First-principles data

Crystal & Symmetry & System & Method & Remark & Result & experiment \\
\hline
Li2 P1 Rb1 S2 Se2 & Fmm2, orthorhombic & - & vdW-DF-C09 & - & conduction-band effective mass 0.57 m_e & - \\
La1 Na1 Nb1 O6 Sc1 & R3, rhombohedral & - & HSE06 & - & θ$_D$ from the mean sound velocity 439.4 K & - \\
GaBP2 & P-4m2 & - & optPBE-vdW & - & hole effective mass (harmonic mean over directions) 0.250 m_e; isotropic shear modulus μ (Hill approximation) 80.77 GPa; VRH-averaged elastic modulus E 193.0 GPa; stiffness matrix element C11 217.5 GPa; stiffness matrix element C12 28.25 GPa & - \\
Ga2 S1 Se1 & P3m1, trigonal & - & vdW-DF2 & without LO-TO splitting & highest Γ-point phonon frequency 300 cm^-1 & GaSe0.5S0.5 (alloy, layered hexagonal, P63/mmc): highest zone-centre phonon 340 cm⁻¹ (Raman spectroscopy) \\
Al2 As1 In2 Sb3 & P$\bar{4}$m2, tetragonal & - & rev-vdW-DF2 & - & wavenumber of the lowest-lying optical phonon at the Brillouin zone centre (negative if imaginary) 43.60 cm^-1 & - \\
Cd1 Mg1 Se4 Sn1 Zn1 & I$\bar{4}$, tetragonal & - & PBEsol & - & ε$_s$ 12 & - \\
In2 Rh1 & Cmc2$_1$, orthorhombic & under uniaxial strain of -3% in the [001] direction & MS-B86bl & - & density of states within about 0.2 eV of the Fermi energy 0.425 states/eV per atom & - \\
MgPbF6 & Fm-3m & - & PET-MAD-S 1.6 (machine-learned potential) & - & isotropic shear modulus μ (Hill approximation) 35.56 GPa; VRH-averaged elastic modulus E 92.70 GPa; stiffness matrix element C11 187.9 GPa; stiffness matrix element C12 23.87 GPa; stiffness matrix element C44 18.73 GPa; Poisson's ratio ν$_H$ in the Hill approximation 0.303 & - \\
stannite Cu2ZnGeSe4 & I-42m & - & r2SCAN & doubtful: the gap is so narrow that the bands may be crossed or inverted & theoretical energy gap 0.1 eV & Cu2ZnGeSe4 (phase not stated): band gap 1.63 eV (direct) \\
Mn4 Nb1 Ti1 & F$\bar{4}$3m, cubic & constrained to the HfTiMn$_4$ lattice & WC & - & magnetization M 0.4 Bohr magnetons per atom & - \\
As1 Ga2 In1 N2 & P3m1, trigonal & - & PBEsol & - & ΔH$_f$ -0.1 eV per atom & - \\
CoGa & P213 & - & PET-OMat-S (machine-learned potential) & without LO-TO splitting & highest Γ-point phonon frequency 283 cm^-1 & - \\